Zn2GeO4 (space group P4122) by r2SCAN meta-GGA -> bulk modulus 187 GPa; vs lab value: Zn2GeO4 (R-3): bulk modulus = 117.8 GPa (powder, 295 K, synchrotron X-ray diffraction in a diamond anvil cell)
Cu3 Gd2 Mn2 Ni5 (space group R3m) by r2SCAN meta-GGA -> bulk modulus 131 GPa
Hf1 O9 Pb3 Sn2 (space group P-3) by r2SCAN+rVV10 -> bulk modulus 48 GPa
Ag6 Al4 Ge2 O12 Sr1 (space group C2/m) by r2SCAN meta-GGA -> bulk modulus 134 GPa